K2Ce(PO4)2 (I41/amd): calculated and measured properties

Lattice constant a. Calculations give 6.97 Å with BLYP, 6.83 Å with PBE0, 6.88 Å with optB86b-vdW, 6.879 Å with B3LYP, 6.841 Å with r2SCAN+rVV10, 6.867 Å with AM05, 6.833 Å with r2SCANh, 6.832 Å with DFT-HSE06, 6.842 Å with DFT-PBEsol, 6.884 Å with rev-vdW-DF2, 6.991 Å with vdW-DF2, 6.86 Å with DFT-r2SCAN, 6.762 Å with DFT (LDA) and 6.983 Å with revPBE. In the lab it is 7.032 Å (diffraction).

Volume. Calculations give 16.52 Å³/atom with DFT-PBE, 16.17 Å³/atom with AM05, 16.16 Å³/atom with rev-vdW-DF2, 16.12 Å³/atom with optB86b-vdW, 16.16 Å³/atom with PBE+D3, 15.86 Å³/atom with r2SCAN+rVV10, 16.04 Å³/atom with DFT-r2SCAN, 16.41 Å³/atom with rVV10, 15.99 Å³/atom with DFT-PBEsol, 15.87 Å³/atom with r2SCAN+D3, 16.7 Å³/atom with BEEF-vdW, 15.9 Å³/atom with PBE0, 15.91 Å³/atom with DFT-HSE06 and 15.44 Å³/atom with DFT (LDA). Measurements give 15.86 Å³/atom (diffraction).

Lattice constant c. Calculations give 17.63 Å with r2SCAN+D3, 17.79 Å with revPBE+D3, 17.72 Å with PBE0, 17.91 Å with B3LYP, 17.86 Å with rVV10, 17.75 Å with DFT-PBEsol, 17.56 Å with DFT (LDA), 17.71 Å with optB86b-vdW, 18.13 Å with RPBE, 17.67 Å with r2SCANh, 17.72 Å with DFT-HSE06, 17.85 Å with revTPSS, 17.93 Å with DFT-PBE and 17.72 Å with DFT-r2SCAN. Experiment gives 16.68 Å (diffraction).